Computed values

Calculations on Ag2Li (P-3m1, trigonal) with optB86b-vdW yield an energy of formation of -0.1 eV per atom.

With r2SCAN+rVV10, we obtain for Ac4BiO4Sb3 (Pmm2, orthorhombic) a density of 8.12 g/cm³, an energy above competing phases of 28 meV/atom, a cohesive energy of 5.58 eV/atom and a states at Fermi level of 0.17 per eV per atom.

Calculations on Ba2Zn (I4/mmm, tetragonal) with r2SCAN+rVV10 yield a share of sunlight that a flat surface absorbs of 43 %, a plasmonic quality −ε1/ε2 at 1550 nm of 0.20, a reflectance at 1550 nm of 63 %, a transmittance of daylight through a film 10 nm thick of 46 %, a contrast of the reflectance between polarisations at 1550 nm of 8 points and a ratio of the second-greatest to the greatest of the three principal plasma energies of 1.

With PBEsol, with HSE06's band energies, we obtain for CoLiS2 (P-3m1, trigonal) (carriers: holes) a hole mobility from full matrix elements, along the best axis of 330 cm²/(V s), a hole mobility in the basal plane, where the crystal is tetragonal, trigonal or hexagonal of 330 cm²/(V s), a hole mobility along c, where the crystal is tetragonal, trigonal or hexagonal of 170 cm²/(V s), a weighted hole mobility, the mobility times the density-of-states mass to the power 3/2 of 1000 cm²/(V s), a momentum relaxation time of holes of 57 fs and a size of the Seebeck coefficient with 10¹⁸ holes per cm³, by that model of 520 μV/K.

Calculations on BiIMgSe2 (C2/m, monoclinic) with r2SCAN+rVV10 yield a volume of 28 Å³ per atom.

Calculations on AgBaO3Y (C2/m, monoclinic) with r2SCAN yield a calculated Kane energy of the transition across the least direct gap of 0.38 eV.

Calculations on F4PbPd (I4/mcm, tetragonal) with r2SCAN yield a density of 6.90 g/cm³, an energy above competing phases of -4 meV/atom and a cohesive energy of 3.73 eV/atom. As measured, it has a density of 6.92 g/cm³ (KBrF4 type, X-ray).

Calculations on Cu2SeI (P-3m1) with r2SCAN yield an energy of formation of -0.1 eV per atom.

Calculations on Bi2Se3 (Imm2, orthorhombic) with rev-vdW-DF2 yield an energy of formation of -0.3 eV per atom. In the lab, Bi2Se3 (R-3m) shows a formation enthalpy of -33.9 kcal/mol (298 K, free-energy function of solid estimated, Knudsen effusion).

With r2SCAN, we obtain for BaPd2Al2 (I4/mmm) a volume of 23 Å³ per atom.

With rev-vdW-DF2, we obtain for BiIS (C2/m, monoclinic) an energy of formation of -0.4 eV per atom. When BiIS (Pnma) is measured, the formation enthalpy is -120 kJ/mol (at 298 K, by electromotive force measurements).

Calculations on Pb5S6Tl (C2/m, monoclinic) with r2SCAN yield a net moment of 0.0 μB per atom.